First-principles data

BaSrPt2As2 [P-3m1] by PBEsol => volume 24 Å³ per atom
ZnMnSeS [P3m1], 2 + 2 superlattice by PET-OMat-S (machine-learned potential) => volume 23 Å³ per atom
LaScAl2O6 [P4/mmm], 2 + 2 superlattice by SevenNet-l3i5 (machine-learned potential) => volume 10 Å³ per atom
Mo2S2TeSe [P3m1], 2 + 2 superlattice by PBE+D3(BJ) => volume 19 Å³ per atom
InGaAsBi [Pmm2] by PET-MAD-S 1.6 (machine-learned potential) => volume 30 Å³ per atom
CdZnTeSe [R3m] by Stillinger-Weber (force field) => volume 28 Å³ per atom
Al2InGaP2As2 [R3m], 2 + 2 superlattice by GFN1-xTB (tight binding) => volume 23 Å³ per atom
stannite Cu2MnSnS4 by PET-OMat-S (machine-learned potential) => volume 21 Å³ per atom
MoWN2 [P3m1], 2 + 2 superlattice by PBEsol => volume 10 Å³ per atom
HfZrNb2S8 [P2/m] by PBE+D3(BJ) => volume 20 Å³ per atom
TiVGe2Si2 [F222], 1 + 1 superlattice by PBE => volume 14 Å³ per atom
CoNiSi4 [R-3m] by LDA => volume 12 Å³ per atom
Mg2AuAgCd2 [P-6m2] by MACE-MPA-0 (machine-learned potential) => volume 20 Å³ per atom
SiGe [Pmma], 2 + 2 superlattice by PBEsol => volume 21 Å³ per atom
Ga2AlInP4 [P222_1], 2 + 2 superlattice by PET-OMAD-S (machine-learned potential) => volume 21 Å³ per atom
In2AsP [P-4m2] by PET-OMAD-S (machine-learned potential) => volume 27 Å³ per atom
C15 HfNi2 by PBE => volume 14 Å³ per atom [lab value: volume = 13.72 Å³/atom (diffraction)]
antifluorite Na2Se by SevenNet-l3i5 (machine-learned potential) => volume 27 Å³ per atom [lab value: volume = 26.31 Å³/atom (diffraction)]
InGaAl2P4 [Pm], 2 + 2 superlattice by LDA => volume 21 Å³ per atom
Li2AgAuPd2O4 [Pmm2], 2 + 2 superlattice by SevenNet-0 (machine-learned potential) => volume 13 Å³ per atom
CuAu-ordered Ga2PAs by r2SCAN => volume 21 Å³ per atom
Ni4GeSi3 [Pm] by PBEsol => volume 12 Å³ per atom
MnWSi2 [Amm2] by PBEsol => volume 13 Å³ per atom
Al2SbAs [P-4m2], 1 + 1 superlattice by LDA => volume 25 Å³ per atom